1. ZnMgTe2 (space group Cm, no. 8), Cm order with 54% unlike pairs: PBE computed band gap 1.41 eV
2. In3P2Sb (space group Imm2): PBEsol atomic volume 28.0 Å³ per atom
3. HfZrS4 (space group P-3m1), +4.5% biaxial strain in the (0001) plane: SevenNet-l3i5+D3(BJ) (machine-learned potential) E_strained − E_unstrained 39.45 meV atom⁻¹, average in-plane normal stress (+ tensile, − compressive) 6.055 GPa
4. ZrHfCo4Si4 (space group C2/m, no. 12), -2% uniaxial strain along [100]: SevenNet-0 (machine-learned potential) E_strained − E_unstrained 2.692 meV atom⁻¹, uniaxial normal stress (compression negative) -3.178 GPa
5. MoWO6, 2D form: HSE06 (remark: doubtful) ionization potential (IP) 9.80 eV
6. nickeline (NiAs), +2% biaxial strain in the (10-10) plane, other dimensions held: PW91 average DOS within approximately ±0.2 eV of the Fermi level 0.586 states/eV per atom, mean magnitude of the group velocity on the Fermi surface 5.338 10⁵ m/s
7. HgGeSeTe (space group P4/mmm, no. 123): r2SCAN (remark: doubtful: it includes the strain energy of another functional's geometry) formation enthalpy -0.02 eV per atom
8. MgCd2BeTe4 (space group Cm): LDA (remark: doubtful: it includes the strain energy of another functional's geometry) formation enthalpy -0.41 eV per atom
9. Ru3ZrC (space group Pm-3m, no. 221), at 6 GPa: PBEsol minimum optical phonon frequency ω_min at the Γ point (imaginary modes negative) 168.7 cm^-1
10. Zn5SeTe4 (space group Imm2, no. 44), +2.25% biaxial strain in the (001) plane, other dimensions held: r2SCAN E_strained − E_unstrained 9.246 meV atom⁻¹, average in-plane normal stress (+ tensile, − compressive) 2.365 GPa
11. TaNb3 (space group Pm-3n): PBEsol bulk modulus K 185 GPa
12. CrRuCN (space group P-6m2, no. 187), on the lattice of RuMoCN: PBEsol (remark: doubtful) average DOS within approximately ±0.2 eV of the Fermi level 0.727 states/eV per atom
13. GaInPAs (space group R3m, no. 160): LDA atomic volume 23.6 Å³ per atom
14. Ba2Ca3Co2Sb6 (space group Pbam): PBE atomic volume 31.2 Å³ per atom
15. WPbSe4 (space group P2/m, no. 10): rev-vdW-DF2 mean distance d_avg of the 6 nearest atoms from the Pb site 2.969 Å
16. Hg2MgCdSTe3 (space group Amm2, no. 38): PBE ρ_calc 5.937 g cm⁻³, mean nearest-neighbour (NN) spacing 2.705 Å, lattice constant a 9.160 Å, b-axis length 9.098 Å, unit-cell parameter c 12.79 Å
17. L12 FeNi3 (space group Pm-3m, no. 221): CHGNet 0.3.0 (machine-learned potential) atomic volume 10.9 Å³ per atom [experimental value: volume = 11.14 Å³/atom (diffraction)]
18. NbTaN2 (space group Pmm2, no. 25): MACE-MPA-0 (machine-learned potential) Voigt–Reuss–Hill shear modulus 174.5 GPa, isotropic Young's modulus in the Voigt–Reuss–Hill (VRH) scheme 458.5 GPa, Poisson's ratio (Voigt–Reuss–Hill average) 0.314, polycrystalline longitudinal sound velocity 7.478 km/s, transverse sound velocity v_t of the polycrystalline aggregate 3.897 km/s, θ_D from elastic constants 585.4 K
19. AuH4BiO4 (space group P2/m, no. 10): PBE+D3(BJ) atomic volume 11.5 Å³ per atom
20. VTiZrN3 (space group P3m1, no. 156), +1.6% uniaxial strain along [1-100]: PBEsol atomic volume 9.9 Å³ per atom
21. VSi2C3 (space group P3m1): SevenNet-l3i5 (machine-learned potential) formation enthalpy -0.10 eV per atom
22. BiSbTe3, 2D form, -1% biaxial strain in its plane: MACE-MPA-0+D3(BJ) (machine-learned potential) (remark: without LO-TO splitting) highest phonon wavenumber at q = 0 (without LO–TO splitting) 185 cm^-1
23. MoWSe4 (space group P-3m1, no. 164), at 3 GPa: rev-vdW-DF2 atomic volume 19.4 Å³ per atom
24. Sb4SeTe5 (space group P1): PET-OMat-S+D3(BJ) (machine-learned potential) Voigt–Reuss–Hill shear modulus 18.16 GPa, isotropic Young's modulus in the Voigt–Reuss–Hill (VRH) scheme 46.04 GPa, Poisson's ratio (Voigt–Reuss–Hill average) 0.268, polycrystalline longitudinal sound velocity 2.971 km/s, transverse sound velocity v_t of the polycrystalline aggregate 1.674 km/s, θ_D from elastic constants 176.8 K